At the B1WC level, LiSb3O4Br2 (Amm2) shows a theoretical direct band gap of 3.581 eV.
At the BEEF-vdW level, CoAgBi6 (R-3) (in the unit cell of CoAgSn6) shows a density of states N(E) averaged over approximately EF ± 0.2 eV of 0.683 states/eV per atom.
At the GFN1-xTB (tight binding) level, cubic TiS2 shows a theoretical energy gap of 0.3 eV. Experiment gives TiS2 (C6, P-3m1) an optical gap of 0.7 eV (298 K, Ti1+xS2, x near 0).
According to PET-OMat-S (machine-learned potential), BaSr2Hg4 (Immm) has a volume of 35 Å3/atom.
At the HSE06 level, Ge2N2O (Cmc2_1) (uniaxial strain ∥ [100]: -0.75%) shows a theoretical energy gap of 4.6 eV.
According to LDA, Hg2Pb3SnS6 (P3m1) (remark: doubtful: it includes the strain energy of another functional's geometry) has an enthalpy of formation of -0.7 eV/atom.
According to r²SCAN, Sc4RhCo2Hg (R-3m) (+1.2% biaxial strain in the (0001) plane) has a density of states N(E) averaged over approximately EF ± 0.2 eV of 0.656 states/eV per atom, a spin polarization near the Fermi level of -9.23 % and a maximum local spin moment of 1.649 μ_B.
At the optPBE-vdW level, NiTi (P-3) (strained +1.12% in shear between [0001] and [1-100]) shows a density of states N(E) averaged over approximately EF ± 0.4 eV of 1.221 states/eV per atom.
At the GGA-PBEsol level, RuAgF6 (R-3) (uniaxial strain ∥ [0001]: +2.4%) shows a volume of 15 Å3/atom.
At the GGA-PBEsol level, Eu2STe (P4/mmm) (remark: doubtful: the average over energy may be far from the value at the Fermi level itself, and can even change the other way) shows a density of states N(E) averaged over approximately EF ± 0.2 eV of 2.107 states/eV per atom.
At the r²SCAN level, zinc blende CdSe (F-43m) shows a mh* (harmonic average over directions) of 0.228 m0, a G_VRH of 15.32 GPa, a Young's modulus (Voigt–Reuss–Hill average) of 41.87 GPa, an elastic tensor component C11 of 63.52 GPa and an elastic tensor component C12 of 46.49 GPa. Experiment gives CdSe (F-43m) a Young's modulus of 53 GPa (film, on GaSb (211)B substrate, nanoindentation). Experiment gives CdSe (P63mc) a hole mass of 0.6 m_e (density-of-states) and a shear modulus of 15 GPa (polycrystal, 298 K).
According to GGA-PBEsol, antiperovskite Ba3SnO (under 6 GPa pressure) has a volume of 28 Å3/atom. Experimentally, Ba3SnO (Pm-3m) at ambient pressure has a volume of 32.34 Å³/atom (diffraction).
At the HSE06 level, ZrCoSi (Pnma) shows a volume of 14 Å3/atom.
According to PBE0, Pb2SnTi3O9 (P4/mmm) has a theoretical energy gap of 3.0 eV.
At the r²SCAN level, AgCu2Bi4 (R-3m) shows a density of states N(E) averaged over approximately EF ± 0.2 eV of 0.440 states/eV per atom.
According to rVV10, C20H17ClN2O4 (P1) (at 4.5 GPa) has a volume of 8 Å3/atom. In experiments on C20H17ClN2O4 (P1) at ambient pressure, the volume is 10.29 Å³/atom (296 K, diffraction).
According to r²SCAN+D3(BJ), CTe2 (Pa-3) has a bulk elastic modulus of 7 GPa.
According to r²SCAN+D3(BJ), NbW3S4Se4 (Imm2) (+1% uniaxial strain along [001]) has a theoretical energy gap of 0.0 eV.
At the optPBE-vdW level, MnBGe (P2_1/m) shows a density of states N(E) averaged over approximately EF ± 0.2 eV of 0.248 states/eV per atom.
According to r²SCAN, ZrRuFeAl (F-43m) has a lowest zone-centre optic mode frequency (negative when imaginary) of 201.7 cm⁻¹.
According to SevenNet-0 (machine-learned potential), Ti4HfSiN2 (P-6m2) has an enthalpy of formation of -1.1 eV/atom.
At the r²SCAN level, Ni4SnSb (P4mm) (strained +3% in shear between [001] and [110]) shows a density of states N(E) averaged over approximately EF ± 0.2 eV of 0.666 states/eV per atom, a strain energy Es of 1.757 meV/atom and a stress in shear of 1.274 GPa.
At the evGW@r²SCAN level, LiBa4Bi3O12 (Im-3m) (in the unit cell of LiBa4Ta3O12) shows a threshold energy for strong absorption (10 per micrometer) of 4.173 eV, a reflectance R at λ = 589 nm of 12.95 %, a refractive index at 589 nm of 2.124, an extinction coefficient κ (λ = 589 nm) of 0.000, a refractive index at 193 nm of 2.143 and an extinction coefficient κ (λ = 193 nm) of 0.457.
According to HSE06, NbNi2Al3 (P4/mmm) has a density of states N(E) averaged over approximately EF ± 0.2 eV of 0.258 states/eV per atom.
According to rev-vdW-DF2, Po3AsP (P2/c) ((100)-plane biaxial strain: +2.25%, cell clamped out of plane) has a strain energy Es of 7.917 meV/atom and an avg. in-plane stress (+ = tension) of 1.820 GPa.
According to r²SCAN, KInP2S7 (C2) (under 0.5 GPa pressure) (remark: doubtful) has a mh* (harmonic average over directions) of 1.401 m0.
According to PET-OMat-S (machine-learned potential), Li2BaSiO4 (I-42m) (+2% biaxial strain in the (100) plane, other dimensions held) has a strain energy Es of 5.200 meV/atom and an avg. in-plane stress (+ = tension) of 3.072 GPa.
According to GGA-PBEsol, BaPdSn2 (Cmcm) has a density of states N(E) averaged over approximately EF ± 0.2 eV of 0.533 states/eV per atom, a G_VRH of 27.24 GPa, a Young's modulus (Voigt–Reuss–Hill average) of 71.13 GPa, a VRH Poisson's ratio of 0.305, a polycrystalline longitudinal elastic wave velocity vl of 3.635 km s⁻¹ and an aggregate shear-wave velocity VS of 1.924 km s⁻¹.
At the PET-OMat-S+D3(BJ) (machine-learned potential) level, Ba2UCu2S5 (C2/m) (remark: without LO-TO splitting) shows a top zone-centre optical mode of 350 cm⁻¹.
At the r²SCAN0 level, BaCaCu4O6 (P2_1/m) shows a theoretical direct band gap of 1.611 eV.
At the r²SCAN level, In4AlPAs4 (Cm) shows an enthalpy of formation of -0.4 eV/atom.
At the GGA-PBEsol level, FeNi8Ag2 (C2/m) shows a volume of 12 Å3/atom.